crystal; space group; case; theory; remark; volume per atom [Å³/atom]; observed
Al1 Au1 O6 Ti2; P4/mmm; -; MACE-MPA-0 (machine-learned potential); -; 11.1; -
BaNb6O16; Amm2; -; MACE-MPA-0 (machine-learned potential); -; 13.8; -
ordered Ta0.25Nb0.75B; Pm-3m; -; PET-MAD-S 1.6 (machine-learned potential); -; 12.3; -
Br2 Cl4 Rb2 Te1; I4/mmm; -1.6% [110] uniaxial strain; PBEsol; -; 30.7; -
Ca1 Ga1 Ni2; P63/mmc; -; HSE06; -; 17.9; -
Cu2 Hg1 S4 Sn1; Ama2; -; r2SCAN; -; 21.5; -
Ge3 Pd1 Pt5; Amm2; -; PBEsol; -; 15.0; -
Cd2 Pb2 S3 Se1; P4/mmm; -; r2SCAN; -; 24.3; -
Al4 As3 Ga1 N2; I-4m2; -; PET-OMat-S (machine-learned potential); -; 17.3; -
CaIrO3-type gallium sesquioxide; -; -; r2SCAN; -; 9.3; Ga2O3 (C2/m): volume = 10.44 Å³/atom (273 K, diffraction)
Nb5 Pt1; C2/m; -; PBEsol; -; 17.1; -
Bi2 P1 Sc4 Se1; P4/mmm; -; PBEsol; -; 22.7; -
Cd1 Mg1 Se4 Ti1; I-4; -; SG4; -; 26.3; -
Co2PtSiO4; Fmm2; -; HSE06; -; 12.2; -
In3 S4; Fd-3m; -1% (001) biaxial strain; PBEsol; -; 23.6; unstrained In3 S4 (Fd-3m): volume = 22.02 Å³/atom (diffraction)
ordered Si0.5Sn0.5; P-3m1; +2% [11-20] uniaxial strain; SG4; -; 26.9; -
Cu1 Ge1 Mn2; P4/mmm; parallel magnetic moments; r2SCAN; doubtful; 13.2; -
ordered Cd0.5Zn0.5Te; P3m1; -; PET-OMat-S (machine-learned potential); -; 32.9; -
As1 Cr1 Mg2 O6; Cmcm; -; PBE+U; -; 13.6; -
C2 N4 Si1; Pn-3m; +1% (001) biaxial strain; WC; -; 21.7; -
Pb2 Sb4 Si1 Sn1; I-4; at 4.5 GPa; PET-MAD-S 1.6 (machine-learned potential); -; 26.2; -
Co3PdPt2; Amm2; -; EAM (force field); -; 12.8; -
dibismuth tritelluride; C2/m; at 0.5 GPa; rev-vdW-DF2; -; 33.4; Bi2Te3 (R-3m) at ambient pressure: volume = 33.95 Å³/atom (diffraction)
Cu1 Ga1 Hg2 Se4; Cm; -; r2SCAN; -; 25.5; -
Ir1 U1; P21/c; +3% [010] uniaxial strain; PBEsol; -; 19.7; unstrained Ir1 U1 (P21): volume = 20.57 Å³/atom (diffraction)
C3 Ge3 Si8 Sn2; Pm; at 4.5 GPa; PET-MAD-S 1.6 (machine-learned potential); -; 17.1; -
Ir1 Nb1 Ta1; Fmmm; -; HSEsol; -; 16.9; -
Ag1 Bi3 Na2 S8 Zr1; C2/m; -; HSE06; -; 24.3; -
B1 Ga5 P4 Sb2; P3m1; -; PBEsol; -; 21.1; -
ordered Cd0.5Hg0.5Te; P4/mmm; -; r2SCAN; -; 28.2; -
Ca2 O4 W1; I4/mmm; -; PET-OMat-S (machine-learned potential); -; 14.1; -
CF2OS; P21/c; -0.75% biaxial strain in the (010) plane; rVV10; -; 15.0; -